{"formula": "BaPtIn", "sg": "C2/m", "xc": "r²SCAN", "volume [Å3/atom]": 29.2}
{"formula": "orthorhombic La2FeB10", "sg": "Pbam", "xc": "r²SCAN", "volume [Å3/atom]": 10.5}
{"formula": "hexagonal C3H3Br2Cu2N3", "sg": "P6_3mc", "xc": "r²SCAN+rVV10", "volume [Å3/atom]": 13.9, "experiment": "volume = 14.46 Å³/atom (150 K, diffraction)"}
{"formula": "orthorhombic CsCuHfTe2S", "sg": "Cmcm", "xc": "r²SCAN+rVV10", "volume [Å3/atom]": 28.3}
{"formula": "Sc3Hf", "sg": "Imm2", "xc": "r²SCAN", "volume [Å3/atom]": 23.9}
{"formula": "MnRhPtCu", "sg": "F-43m", "xc": "r²SCAN", "volume [Å3/atom]": 13.6}
{"formula": "monoclinic Na2CeMgSe4", "sg": "P2/m", "xc": "r²SCAN+rVV10", "volume [Å3/atom]": 24.4}
{"formula": "monoclinic Cs5NpS6", "sg": "C2/m", "xc": "r²SCAN+rVV10", "volume [Å3/atom]": 35.6}
{"formula": "rhombohedral La4MgGa2", "sg": "R-3m", "xc": "r²SCAN", "volume [Å3/atom]": 29.9}
{"formula": "triclinic MnCr3(PO4)6", "sg": "P1", "xc": "r²SCAN+U", "volume [Å3/atom]": 12.1}
{"formula": "monoclinic Pb2CoPuO6", "sg": "C2/m", "xc": "r²SCAN+U", "volume [Å3/atom]": 14.0}
{"formula": "monoclinic Ni4PdN", "sg": "C2/c", "xc": "r²SCAN", "volume [Å3/atom]": 10.7}